PET-OMat-S (machine-learned potential) run on cubic NbC (F-43m, no. 216), (110) surface, 5.1 Å film finished: γ_surf = 1.72 J m⁻² [lab value: NbC (Fm-3m): mean surface energy = 2.35 J/m²]
DFT (LDA) run on 2H delafossite AlAuO2, neutral oxygen vacancy defect, 32-atom cell, from the pure elements (remark: doubtful: it includes the strain energy of another functional's geometry) finished: energy of formation = 4.68 eV
DFT-PBEsol run on tetragonal ordered Sn0.25Ge0.75 (I-42d, no. 122) (remark: doubtful: the cell and its end members may not have kept one structure) finished: ΔE_mix vs. I41/amd Sn and I41/amd Ge = 18.10 meV atom⁻¹
HSE06@PBE run on fergusonite YNbO4 (C2/c), (010) surface, 5.5 Å film finished: VBM depth below vacuum = 8.33 eV
DFT (r2SCAN) run on rhombohedral ordered InP0.25As0.75 (R3m, no. 160), neutral indium vacancy defect (site 4 of 4), 32-atom cell finished: average outward displacement of the defect's nearest neighbors = -0.240 Å, greatest distance moved by any host atom = 0.330 Å
DFT-PBEsol run on alpha-LiFeO2-type InLiO2, (001) surface, 9.3 Å film finished: electron affinity χ = 4.20 eV
DFT (r2SCAN) run on MgIn2Sn (Cmmm) finished: V/N = 24.9 Å3/atom
SevenNet-0 (machine-learned potential) run on orthorhombic HfNF (Pmn21, no. 31) finished: V/N = 13.9 Å3/atom
PBE+D3 run on SnGeSe4 (P2/m), sheet, 1 layer finished: electron affinity χ = 5.48 eV
DFT-PBE run on 8H-ZnS finished: calculated maximum bandgap in the neighbourhood of the Fermi energy = 2.031 eV, calculated HOMO-LUMO energy gap ΔE_HL = 2.031 eV [lab value: band gap = 3.83 eV (8H)]
DFT-PBE run on tetragonal MnNaP (P4/nmm, no. 129), (100) surface, 7.5 Å film finished: mean nearest-neighbor separation = 2.504 Å, film thickness (nucleus to nucleus) = 6.148 Å, minimum atomic pair distance r_min = 2.249 Å
SevenNet-0 (machine-learned potential) run on monoclinic MgSiO3 (C2/m, no. 12) finished: formation energy = -2.80 eV per atom [lab value: MgSiO3 (enstatite, Pbca): formation enthalpy = -1548.9 kJ/mol (298 K)]
PET-OMAD-S (machine-learned potential) run on trigonal Pb2MgSSe2 (P-3m1, no. 164), neutral sulfur vacancy defect, 24-atom cell, from the pure elements finished: energy of formation = 2.28 eV
LAK run on tetragonal PtW (P4/mmm, no. 123), neutral platinum vacancy defect, 32-atom cell finished: N(E) within ~0.4 eV of E_F = 0.634 states/eV per atom
DFT-PBEsol run on orthorhombic Fe2MoB4 (Immm, no. 71), (001) surface, 12.5 Å film finished: net spin moment = 0.32 Bohr magnetons per atom
PBE+D3(BJ) run on hexagonal WSe2 (P63/mmc, no. 194), under -4.5% of biaxial strain in the (0001) plane finished: unit-cell parameter a = 3.133 Å, unit cell dimension c = 13.00 Å [lab value: unstrained WSe2 (2H hexagonal, P63/mmc): a = 3.287, c = 12.983 Å (powder, 300 K, synchrotron XRD)]